Simulation summary

| crystal | symmetry | system | lab value | functional | remark | cell volume per atom [A^3/atom] |
|---|---|---|---|---|---|---|
| orthorhombic Sb2O5 | Fdd2 | -2% biaxial strain in the (001) plane | unstrained Sb2O5 (C2/c): volume 11.37 Å³/atom (diffraction) | PBEsol | - | 14.3 |
| Lu4N2Te2Se | C2/m | - | - | PBEsol | - | 22.6 |
| Si | Ia-3 | - | volume 18.26 Å³/atom (diffraction) | SCC-DFTB (tight binding) | - | 18.5 |
| half-Heusler TiPtGe | - | at 3 GPa | - | PET-OMat-S (machine-learned potential) | - | 17.6 |
| cubic TiFeNiAl | F-43m | +3% biaxial strain in the (001) plane | - | PET-OMat-S (machine-learned potential) | - | 12.9 |
| monoclinic ordered PtSi1.5Ge0.5 | Pm | - | - | MACE-MPA-0 (machine-learned potential) | - | 16.8 |
| trigonal ordered Ga0.75Al0.25Sb | P3m1 | - | - | r²SCAN+D3(BJ) | - | 28.5 |
| hexagonal Ir2B | P6_3/mmc | - | - | SevenNet-0 (machine-learned potential) | doubtful: it relaxed to a cell whose proportions differ from the given one's by over 8% | 11.7 |
| tetragonal LaIr2GeSi | I4mm | - | - | r²SCAN+rVV10 | - | 18.0 |
| triclinic Ga2AsPS6Se2 | P1 | - | - | PBEsol | - | 23.5 |
| orthorhombic Ti3Ge | Cmcm | - | - | mBEEF | - | 15.9 |
| rhombohedral ordered Mg0.25Hg0.75Se0.25Te0.75 | R3m | - | - | vdW-DF3-opt1 | - | 33.3 |
| tetragonal MgLaAgSi2 | I-4m2 | - | - | LDA | - | 19.3 |
| rhombohedral Zn2HgO3 | R-3m | - | - | HSE06 | - | 12.1 |
| Hf3MoW2N6 | R32 | - | - | PBEsol | - | 12.4 |
| tetragonal ordered Cd0.4Zn0.6O | I-4m2 | - | - | PET-OMat-S (machine-learned potential) | - | 14.1 |
| Mg2AuGaSe4 | I-42m | at 6 GPa | - | r²SCAN+D3(BJ) | - | 22.9 |
| cubic PdSn2 | Fm-3m | - | PdSn2 (I41/acd): volume 21.37 Å³/atom (diffraction) | PBEsol | - | 22.3 |
| Mg2PAs3 | Cmc21 | - | - | PBEsol | - | 24.2 |
| orthorhombic PbCd2Se3 | Imm2 | - | - | PBEsol | - | 31.3 |
| trigonal Cs2NaTa3O9 | P-3m1 | - | - | PBEsol | - | 13.2 |
| LaYRhGe | Amm2 | - | - | HSE06 | - | 23.9 |
| tetragonal ordered Mg0.25Cd0.25Zn0.5O | I-4m2 | +3% biaxial strain in the (001) plane | - | LDA | - | 10.6 |
| orthorhombic InZrF5 | Imm2 | - | - | r2SCAN | - | 21.4 |
| L21 FeCo2Ga | - | -0.75% uniaxial strain along [111] | unstrained FeCo2Ga (Fm-3m): volume 11.80 Å³/atom (diffraction) | HSE06 | - | 12.2 |
| B4PAs2Sb | Pmm2 | +0.5% biaxial strain in the (100) plane | - | PBEsol | - | 14.2 |
| tetragonal Rh5Ag | P4/mmm | at 4 GPa | - | SG4 | - | 13.8 |
| Au3Pd2 | Immm | - | - | SevenNet-0 (machine-learned potential) | - | 17.1 |
| Al3Ge | Fm-3m | - | - | r2SCAN | - | 16.9 |
| GaBP2 | P-4m2 | - | - | r2SCAN | - | 15.6 |
| Mg5SSe4 | R3m | - | - | PBEsol | - | 25.4 |
| orthorhombic AgNCO | Cmcm | +1% biaxial strain in the (100) plane | - | MACE-MPA-0+D3(BJ) (machine-learned potential) | doubtful: it relaxed to a cell whose proportions differ from the given one's by over 8% | 15.6 |